crystal	space group	case	method	calculated E_g [eV]	experiment
ordered W0.5Mo0.5S2	#25	-	HSE06	1.79	W0.5Mo0.5S2 (alloy, P63/mmc): band gap = 1.4 eV (photoluminescence at ambient conditions)
BeNiHfS4	#156	-	r2SCAN+rVV10	0.00	-
Hg2OS	P1	-	r2SCAN+rVV10	0.86	-
MgMnO2	#166	-	HSE06	3.64	-
ScHf3N5	Cm	no spin	r2SCAN	1.46	-
CdCoS2	#160	-	HSE06	2.74	-
BeSi2Sb2	F222	-	r2SCAN+rVV10	0.47	-
Zn2HfSnN4	#82	-	HSE06	2.71	-
Mn2F5	#2	-	HSE06	2.91	-
CuGa2PS2	#119	-	HSE06	1.63	-
ZrMo3B2C2	#38	-	r2SCAN	0.00	-
Ti3MoMn6Al2	#156	-	r2SCAN	0.00	-